Computed values

LiLaSe2 (space group P-3m1)
functional: PET-OMAD-S (machine-learned potential)
lowest zone-center optical phonon frequency (negative if imaginary): 74.23 cm-1

F₆LiP (space group Fm3̄m, #225)
functional: vdW-DF3-opt1
atomic volume: 12 A^3/atom

AlAuLiY (space group F4̄3m, #216)
functional: MS-B86bl
remark: doubtful: the gap is so narrow that the bands may be inverted
hole effective mass (harmonic mean over directions): 0.321 m₀

Ca₂HgO₃ (space group R3̄m, #166)
functional: r²SCAN
lowest zone-center optical phonon frequency (negative if imaginary): 97.17 cm-1

Pb₃SeTe₃Zn (space group Pm, #6), in the Hg₃ZnSeTe₃ lattice
functional: PBEsol
remark: without LO-TO splitting
top zone-centre optical mode: 213 cm-1

LiIrTe2 (space group P-3m1)
functional: LDA
remark: without LO-TO splitting
top zone-centre optical mode: 329 cm-1

CuHfIr₂ (space group P4/mmm, #123)
functional: MACE-MPA-0 (machine-learned potential)
bulk modulus B: 250 GPa

A-La₂O₃, -1.5% [112̄0] uniaxial strain
functional: r²SCAN
atomic volume: 16 A^3/atom
experimental value: unstrained La2O3 (Ia-3): volume = 18.62 Å³/atom (diffraction)

PdCo3GeSi3 (space group R3)
functional: PET-OMat-S (machine-learned potential)
atomic volume: 12 A^3/atom

beta-N₄Si₃, +1% (0001) biaxial strain
functional: HSE06+BSE
binding energy of the first direct exciton: 0.429 eV
index of refraction at 589 nm (excitons included): 2.061
experimental value: N4Si3 (β, P63/m): refractive index = 2.05 (at 589 nm, least principal value, depends strongly on additives or impurities); unstrained N4Si3 (γ, spinel, Fd-3m): exciton binding energy = 0.65 eV (approximate)

AgInSn (space group Amm2, #38)
functional: PBEsol
average DOS within approximately ±0.2 eV of the Fermi level: 0.390 states/eV per atom
⟨v_F⟩: 10.10 10⁵ m/s
shear modulus (VRH average): 17.11 GPa
Young's modulus (Voigt–Reuss–Hill average): 47.10 GPa
polarization-averaged intraband plasma energy: 7.891 eV
directionally averaged resistivity–mean free path product: 9.791 10⁻¹⁶ Ω m²

SrCuIn (space group C2/m)
functional: PBEsol
E_f: -0.3 eV atom⁻¹

CdS₃Zn₂ (space group Cc, #9)
functional: r2SCAN+D4
mean clamped-ion dielectric constant: 5.482
zero-frequency electronic refractive index (directional average): 2.341

BCd₂Cl₂O₃Rb (space group R32, #155)
functional: PBEsol
elastic stiffness coefficient c33: 19.86 GPa
elastic stiffness coefficient c44: 4.39 GPa
highest Γ-point phonon frequency of the simulation cell: 1232 cm-1
Hill-averaged Poisson ratio: 0.335
longitudinal wave velocity of the polycrystalline aggregate: 3.256 km s⁻¹
transverse acoustic velocity v_T in polycrystalline form: 1.622 km s⁻¹

Ba₂CaRuSe₆ (space group I4/m, #87)
functional: PBEsol
average DOS within approximately ±0.2 eV of the Fermi level: 0.750 states/eV per atom
spin polarization near the Fermi level: -7.66 %
shear modulus (VRH average): 13.80 GPa
Young's modulus (Voigt–Reuss–Hill average): 38.13 GPa
elastic stiffness coefficient c11: 83.20 GPa
elastic stiffness coefficient c12: 64.61 GPa

Au₂Cs₃I (space group Immm, #71)
functional: vdW-DF3-opt1
E_f: -0.8 eV atom⁻¹

Hf₃S₃Se₂Te (space group P3m1, #156), +1.5% (0001) biaxial strain
functional: rVV10
remark: without LO-TO splitting
top zone-centre optical mode: 294 cm-1

Mn₃NbRu₃Ta₂Ti₃ (space group Cmm2, #35)
functional: optB86b-vdW
average DOS within approximately ±0.4 eV of the Fermi level: 0.354 states/eV per atom

AgGa2AsTe2 (space group I-4m2)
functional: PBEsol
remark: without LO-TO splitting
top zone-centre optical mode: 243 cm-1

Cu3Si (space group Pm-3m)
functional: r²SCAN
ρ(300 K): 5 micro-ohm cm
experimental value: Cu3Si (phase not stated): resistivity = 53 μΩ cm (film, 293 K)

Mg₂O₈W₃ (space group P6₃mc, #186)
functional: PBEsol
remark: doubtful: the cells may differ in a second way, such as a distortion that only some of them made, so their differences needn't come from the stated change
E_f: -2.3 eV atom⁻¹

HfNbPdTi (space group P4mm, #99)
functional: PBEsol
lowest zone-center optical phonon frequency (negative if imaginary): 116.2 cm-1
basal-plane resistivity due to electron-phonon scattering at 300 K: 20.88 micro-ohm cm
phonon contribution to the c-axis resistivity at 300 K: 31.84 micro-ohm cm
electron-phonon interaction constant lambda: 0.492
electron mean free path at 300 K: 4.448 nm

VGaF6 (space group R-3), +2.25% biaxial strain in the (0001) plane, other dimensions held
functional: HSE12s
magnetic moment: 0.2 μB per atom

AsB₂Na₆P₃ (space group R3, #146)
functional: r²SCAN
total (electronic + ionic) dielectric constant: 10

Si₃Ti₂V (space group Amm2, #38), -0.8% (100) biaxial strain
functional: PBEsol
lowest zone-center optical phonon frequency (negative if imaginary): 156.4 cm-1

Cl₆Na₂RbRh (space group R3, #146)
functional: r2SCAN+D3(BJ)
remark: doubtful
electron effective mass m*: 3.74 m₀

Cd6HgSe3Te4 (space group R3m)
functional: SevenNet-l3i5+D3(BJ) (machine-learned potential)
lowest zone-center optical phonon frequency (negative if imaginary): 13.68 cm-1

AlAu₂Ta (space group P6₃/mmc, #194)
functional: EAM (force field)
remark: doubtful: it relaxed to a cell whose proportions differ from the given one's by over 8%
atomic volume: 19 A^3/atom

F₄Rb₂V (space group I4/mmm, #139), +0.5% (001) biaxial strain
functional: LC-ωPBE
magnetic moment: 0.0 μB per atom

Fe₂Pt (space group Fm3̄m, #225)
functional: PBEsol
magnetic moment: 2.2 μB per atom

CaCl₄K₂ (space group C2/m, #12), (010) biaxial strain, ε_∥ = +2%, ε_⊥ = 0
functional: HSE06+BSE
binding energy of the first direct exciton: 1.036 eV
optical gap (lowest bright exciton): 5.329 eV
index of refraction at 589 nm (excitons included): 1.740

CsF₆KZr (space group P312, #149), -3% (101̄0) biaxial strain
functional: r²SCAN
E_strain: 2.431 meV per atom
average in-plane stress (tensile positive): -0.567 GPa